First-principles data

NiRhF₇ in P1̄; r2SCAN+U; cell volume per atom: 14.6 Å³ per atom
Sr₂CuO₂Cl₂ in I4/mmm; r2SCAN+rVV10; cell volume per atom: 17.3 Å³ per atom; vs experimental value: volume 17.63 Å³/atom (diffraction)
CaAu in Cmcm; r2SCAN; cell volume per atom: 25.2 Å³ per atom
LaAgAs2 in Imm2; r2SCAN+rVV10; cell volume per atom: 22.5 Å³ per atom
ZrBr in P4/nmm; r2SCAN+rVV10; cell volume per atom: 24.0 Å³ per atom; vs experimental value: ZrBr (R-3m): volume 24.86 Å³/atom (diffraction)
Ac2VTcO6 in P21/c; r2SCAN; cell volume per atom: 13.0 Å³ per atom
Ba2UO5 in C2/c, no spin; PBE; cell volume per atom: 21.5 Å³ per atom
NbTeSe in Pmma; r2SCAN+D4; cell volume per atom: 24.8 Å³ per atom
CoCrO₂(OH)₂ in Fdd2; r2SCAN+U; cell volume per atom: 7.4 Å³ per atom
tetragonal CsAuI₃; r2SCAN; cell volume per atom: 42.8 Å³ per atom; vs experimental value: volume 41.49 Å³/atom (297 K, diffraction)
Y2Te3 in Fddd; r2SCAN; cell volume per atom: 35.4 Å³ per atom
VB₃ in R3̄m; PBE; cell volume per atom: 7.8 Å³ per atom
W₄P in P4̄m2; r2SCAN; cell volume per atom: 15.3 Å³ per atom
RaMnO(BO₃) in P6̄; r2SCAN+U+rVV10; cell volume per atom: 13.5 Å³ per atom
Ca₃Pt₄In₄ in I4̄3m; r2SCAN; cell volume per atom: 24.3 Å³ per atom
Cs₅Cd₂Tl₁₀ in Amm2; r2SCAN+rVV10; cell volume per atom: 38.4 Å³ per atom